## AlSb in Immm
PET-OMAD-S (machine-learned potential) results
mean atomic volume: 22 Å3/atom
experiment: AlSb (F-43m): volume 28.86 Å³/atom (diffraction)

## CSi$_7$ in Pmm2
DFT-PBEsol results
Hill-averaged shear modulus G$_H$: 67.45 GPa
Hill Young's modulus E$_H$: 166.9 GPa
Poisson's ratio (Hill): 0.237
calculated Vickers hardness (empirical relation): 10.19 GPa
longitudinal wave velocity of the polycrystalline aggregate: 8.802 km s⁻¹
shear sound speed (polycrystalline): 5.166 km s⁻¹

## SnMn$_3$N in R-3m, under biaxial strain of +0.5% in the (0001) plane
DFT-PBE results
relative change in the (0001) interplanar spacing: -0.261 %

## LaPb2NbO6 in Amm2, +1.5% biaxial strain in the (001) plane
HSE06@PBE results
calculated energy band gap: 4.0 eV

## AlGa$_3$In$_2$N$_6$ in Cm, under biaxial strain of +1.2% in the (100) plane
HSE06@PBE results
calculated energy band gap: 2.0 eV

## Hg2Zn2S3Se in P3m1, +1.2% biaxial strain in the (11-20) plane
Stillinger-Weber (force field) results
mean atomic volume: 23 Å3/atom

## hafnium germanate in I-4m2
DFT-PBE results
remark: doubtful
⟨d⟩ from the Hf site to its 6 NNs: 2.079 Å

## LaMgKH$_6$ in P3m1
DFT (r2SCAN) results
mean atomic volume: 12 Å3/atom

## GaAg$_2$Tb in Fm-3m, -2.4% [001] uniaxial strain
PET-OMat-S (machine-learned potential) results
mean atomic volume: 20 Å3/atom

## Cs2BaSnBr2Cl4 in I4/mmm
PET-MAD-S 1.6 (machine-learned potential) results
formation energy from the elements: -2.0 eV atom⁻¹

## ZrTa6C7 in R-3m
DFT-PBEsol results
C$_{33}$: 576.3 GPa
C$_{44}$: 265.1 GPa

## Al5P3As2 in I-4m2, -0.75% biaxial strain in the (110) plane
DFT-PBEsol results
remark: without LO-TO splitting
highest Γ-point phonon frequency: 453 1/cm